Simulation summary

compound & symmetry & system & measured & method & remark & result \\
\hline
CoSrBaF6 & Aea2 & - & - & PBE+U & - & V/N 17.0 Å³ per atom \\
NiPdPtCo & Pm & (001) biaxial strain, ε = +0.5% & - & PET-OMat-S (machine-learned potential) & - & V/N 13.3 Å³ per atom \\
Mo5HfN6 & P-6m2 & - & - & PET-MAD-S 1.6 (machine-learned potential) & - & V/N 10.2 Å³ per atom \\
RhCoRu2 & Pmm2 & - & - & PET-OMat-S (machine-learned potential) & not the ground state & lowest zone-center optical phonon frequency (negative if imaginary) 120.0 cm^-1 \\
pyrochlore Lu2Ti2O7 & Fd-3m & -1% biaxial strain in the (001) plane & - & PBEsol & - & strain energy 3.158 meV per atom; mean in-plane stress σ∥ (positive = tensile) -4.315 GPa \\
3C-carborundum & - & (111) biaxial strain, ε = -2% & unstrained SiC (F-43m): volume 10.35 Å³/atom (diffraction) & GFN1-xTB (tight binding) & - & V/N 10.9 Å³ per atom \\
SmCa & R-3m & - & - & PBE & - & cell length a 3.825 Å; lattice parameter c 19.21 Å; crystallographic density Dx 3.897 g/cm3; average nearest-neighbor distance 3.825 Å \\
SnSi3 & P3m1 & - & - & PET-OMAD-S (machine-learned potential) & - & V/N 23.2 Å³ per atom \\
Mg2ZnO3 & P-3m1 & -0.75% biaxial strain in the (0001) plane & - & PBEsol & without LO-TO splitting & highest phonon wavenumber at q = 0 (without LO–TO splitting) 623 cm^-1 \\
InMgMn6C2 & Fm-3m & ferromagnetic (111) planes stacked antiferromagnetically & - & LDA & doubtful: it includes the strain energy of another functional's geometry & ΔE vs. FM start 41.78 meV per Mn atom \\
ordered CaZr0.5Ti0.5O3 & Pmm2 & - & - & SevenNet-l3i5 (machine-learned potential) & doubtful: it relaxed to a cell whose proportions differ from the given one's by over 8% & lowest zone-center optical phonon frequency (negative if imaginary) 73.33 cm^-1 \\
Hg3Zn3Ga2 & Amm2 & - & - & MACE-MPA-0 (machine-learned potential) & - & V/N 20.8 Å³ per atom \\
ordered W0.5Mo0.5STe & - & two-dimensional (2D) nanosheet, biaxial in-plane strain ε = +3% & - & PBEsol & - & E_vac − E_VBM 5.22 eV \\
Ga3AlO6 & Cm & +3% uniaxial strain along [001] & - & CHGNet 0.3.0 (machine-learned potential) & - & V/N 10.8 Å³ per atom \\
CdSnN2 & R3m & on the lattice of ZnSnN2 & - & LDA & - & density of states N(E) averaged over approximately EF ± 0.2 eV 0.113 states/eV per atom \\
Ti4TaC2N3 & R3m & - & - & r2SCAN & - & formation energy -1.50 eV per atom \\
silicon(IV) oxide & Pna21 & - & SiO2 (amorphous): band gap 8.9 eV (approximate) & HSE06 & - & calculated VBM–CBM gap 7.42 eV \\
AlLiK8P4 & C2/m & (010) biaxial strain, ε = +1% & - & PBE & - & longest P–neighbour distance in the first coordination sphere 2.358 Å; strain along the (010) plane normal -0.547 % \\
ordered ZnS0.8Se0.2 & R3m & uniaxially strained by -1% along [0001] & - & PBEsol & - & strain energy 0.799 meV per atom; uniaxial tensile stress (negative in compression) -1.165 GPa \\
ordered AlP0.5As0.5 & R3m & +2.4% biaxial strain parallel to (0001), zero out-of-plane strain & - & GFN1-xTB (tight binding) & - & strain energy 12.03 meV per atom; mean in-plane stress σ∥ (positive = tensile) 3.512 GPa \\
ordered Hf0.75Ti0.25Se2 & - & two-dimensional (2D) nanosheet & - & PBEsol & - & calculated VBM–CBM gap 0.17 eV \\
PbSiCSn & P3m1 & - & - & PW91 & - & V/N 22.8 Å³ per atom \\
Al7NiPt2Ru4 & P4mm & external pressure of 12 GPa & - & LDA & - & density of states N(E) averaged over approximately EF ± 0.4 eV 0.423 states/eV per atom \\
Ga2InScO6 & R3 & +3% [1-100]/[11-20] shear strain & - & PET-OMat-S (machine-learned potential) & - & strain energy 2.376 meV per atom; τ_shear 2.252 GPa \\